Simulation summary

IrCo$_5$Mn$_6$ (Immm) | r²SCAN | DOS at the Fermi level (SOC included) 0.72 per eV per atom | atomisation energy per atom including spin-orbit effects 4.25 eV/atom
Nb$_2$CoSe$_4$S$_2$ (C2/m) | r²SCAN+rVV10 | magnitude of the Nb quadrupole coupling constant 26.7 MHz | highest pure quadrupole resonance frequency of niobium 4.43 MHz | main component V$_{zz}$ of the EFG tensor at S 3.70 ×10²¹ V/m² | (V$_{xx}$ − V$_{yy}$)/V$_{zz}$ at the S site 0.53 | magnitude of the S quadrupole coupling constant 6.20 MHz | highest pure quadrupole resonance frequency of sulfur 3.24 MHz
C$_5$H$_{13}$ClN$_2$O$_2$ (P2$_1$) | r²SCAN+rVV10 shifted to the HSE06 gap | refractive index extrapolated to infinite wavelength 1.61 | ε$_{inf}$ 2.59 | n(589 nm) 1.62 | long-wavelength refractive-index anisotropy 0.072 | Δn at 589 nm 0.078 | reciprocal dispersive power 60
Fe$_5$As (C2/m) | r²SCAN | shortest Fe–Fe distance 2.48 Å | minimum Fe–As interatomic distance 2.54 Å
Au$_4$SrGe$_3$ (P4/mmm) | r²SCAN | plasma energy 5.29 eV | Fermi velocity v$_F$ (rms) 8.15 ×10⁵ m/s | product of resistivity and mean free path 14.8 ×10⁻¹⁶ Ω m² | smallest principal plasma frequency 4.25 eV | Drude plasma energy (maximum over directions) 5.74 eV | ρλ product along the best axis 12.6 ×10⁻¹⁶ Ω m²
TlSeO$_4$ (R32) | r²SCAN | energy above the ground-state hull 20 meV per atom | energy of cohesion 3.42 eV/atom | volumetric mass density 5.93 g/cm^3 | formation energy E$_f$ calculated with spin–orbit coupling (SOC) -0.728 eV/atom
Pt$_3$La$_2$ (Immm) | r²SCAN | mean atomic volume 23 Å^3/atom
Ga$_8$Pd$_3$Y$_3$ (C2/m) | r²SCAN | formation enthalpy -0.7 eV/atom
Ir$_2$Ni$_2$Ti$_3$ (C2/m) | r²SCAN | C46 -13.8 GPa
W$_2$Si (I4/mcm) | r²SCAN | absorptive part ε$_2$ of the interband dielectric function averaged from 800 to 2500 nm 32
MnSi$_2$ (P4/mmm) | r²SCAN | ⟨q$_{Bader}$⟩(Mn) -0.12 e | ⟨q$_{Bader}$⟩(Si) 0.06 e
H$_3$OCdCl$_3$ (Pnma) | r²SCAN+rVV10 shifted to the HSE06 gap | refractive index extrapolated to infinite wavelength 1.74 | ε$_{inf}$ 3.01 | n(589 nm) 1.76 | long-wavelength refractive-index anisotropy 0.033 | Δn at 589 nm 0.036 | reciprocal dispersive power 41
C$_{12}$H$_{13}$CuN$_3$O$_6$ (P$\bar{1}$) | r²SCAN+rVV10 shifted to the HSE06 gap | index of refraction at 30° to the a-axis for a wavelength of 589 nm 1.61 | RI at 589 nm (vibration direction 31° from b) 1.95 | refractive index at 14° from [001] at a wavelength of 589 nm 2.71
NiMgP (P4/nmm) | r²SCAN | optical reflectivity R at 450 nm 37 % | optical reflectivity R at 550 nm 34 % | optical reflectivity R at 633 nm 23 % | optical reflectivity R at 650 nm 22 %
PtMg$_2$Si (P6$_3$/mmc) | r²SCAN | mean atomic volume 17 Å^3/atom [experimental value: volume 16.73 Å³/atom (diffraction)]
C$_{15}$H$_{20}$N$_2$O$_3$ (Cc) | r²SCAN+rVV10 | energy above the ground-state hull 134 meV per atom | energy of cohesion 4.76 eV/atom | volumetric mass density 1.35 g/cm^3
NbSrO$_3$ (Cmcm) | r²SCAN | Sr-4d N(E$_F$) per eV per Sr atom 0.047 | Nb-4d N(E$_F$) per eV per Nb atom 0.81 | O-2p N(E$_F$) per eV per O atom 0.053
Ac$_2$PH$_2$I (P$\bar{3}$m1) | HSE | calculated E$_{gap}$ 2.2 eV
Sn$_6$Ru$_4$Sc (I$\bar{4}$2m), 119Sn Mössbauer resonance | r²SCAN | mean isomer shift δ with respect to CaSnO$_3$ or SnO$_2$ 1.88 mm/s
C$_{18}$H$_{14}$FNO$_2$ (P$\bar{1}$) | HSE | calculated E$_{gap}$ 3.5 eV
CaVO$_6$P (P2$_1$/c) | r²SCAN | ⟨q$_{Bader}$⟩(Ca) 1.69 e | ⟨q$_{Bader}$⟩(V) 2.33 e | ⟨q$_{Bader}$⟩(P) 3.87 e | ⟨q$_{Bader}$⟩(O) -1.32 e
Al$_9$Sr$_2$Ba (R$\bar{3}$m) | r²SCAN | formation enthalpy -0.2 eV/atom
Pb2EuS3 (P-3m1) | r²SCAN+rVV10 | magnetic moment 1.2 μB per atom
Pb6PoSe5 (C2/m) | r²SCAN+rVV10 | electron occupation of the 6s subshell per lead atom 1.9 | centre of gravity of the occupied Pb 6s states with respect to the top of the valence band -7.69 eV | electron occupation of the 6p subshell per lead atom 1.6 | electron occupation of the 6p subshell per polonium atom 4.3 | centre of gravity of the occupied Po 6p states with respect to the top of the valence band -2.02 eV | electron occupation of the 4p subshell per selenium atom 4.6